First-principles data

With SevenNet-l3i5 (machine-learned potential), we obtain for ordered LiGa0.5In0.5O2 [C2221] a K0 of 71 GPa.
With PET-OMAD-S (machine-learned potential), we obtain for TiTa2Al9 [C2/m] a K0 of 115 GPa.
With PBEsol, we obtain for ordered Sn0.25Ge0.25Si0.5O2 [Immm] a K0 of 248 GPa.
Calculations on Ru2PtNi [Pmmm] with MACE-MPA-0 (machine-learned potential) yield a K0 of 270 GPa.
Calculations on YScIn2N4 [R3m] with PET-OMat-S (machine-learned potential) yield a K0 of 161 GPa.
Calculations on ordered PdTe1.25Se0.75 [P3m1] with PET-OMAD-S (machine-learned potential) yield a K0 of 71 GPa.
Calculations on Ni2GaAl2 [P3m1] with PBEsol yield a K0 of 144 GPa.
Calculations on ordered Hg0.8Zn0.2Te [I-4m2] with MACE-MPA-0+D3(BJ) (machine-learned potential) yield a K0 of 41 GPa.
Calculations on ordered K0.6Na0.4Cl [Immm] with PET-OMat-S+D3(BJ) (machine-learned potential) yield a K0 of 21 GPa.
With PBE, we obtain for BaSrLiReO6 [F-43m] a K0 of 89 GPa.
Calculations on GaAl4P5 [I-4m2] with PBE yield a K0 of 82 GPa.
With PET-MAD-S 1.6 (machine-learned potential), we obtain for ordered Cs0.75Rb0.25Au [Im-3m] a K0 of 12 GPa.
Calculations on Al3AsP2 [Cmc21] with PET-OMat-S (machine-learned potential) yield a K0 of 77 GPa.
With MACE-MPA-0 (machine-learned potential), we obtain for Ca2SeSO6 [Pmn21] a K0 of 63 GPa.
With PBE, we obtain for CsRbSnCl6 [F-43m] a K0 of 9 GPa.
Calculations on Mg2HfSnO6 [R3] with SevenNet-0 (machine-learned potential) yield a K0 of 156 GPa.
Calculations on TaNbCP [P-6m2] with PBEsol yield a K0 of 189 GPa.
Calculations on Ta8Si7C [Fm-3m] with PET-OMat-S (machine-learned potential) yield a K0 of 167 GPa.
With PBEsol, we obtain for ordered Ga0.6Al0.4As0.2Sb0.8 [Cm] a K0 of 56 GPa.
With EAM (force field), we obtain for Fe3PtPdNi [Amm2] a K0 of 158 GPa.
Calculations on ordered Zn0.5Cd0.5Mn2S4 [F-43m] with SevenNet-l3i5 (machine-learned potential) yield a K0 of 80 GPa.
Calculations on TaNbAsP [Pc] with PBEsol yield a K0 of 198 GPa.
With PBEsol, we obtain for rhombohedral germanium selenide a K0 of 52 GPa. Experiment gives GeSe (Pnma) a bulk modulus of 37.9 GPa.
With rVV10, we obtain for GeSb2Se2Te2 [R3m] a K0 of 37 GPa.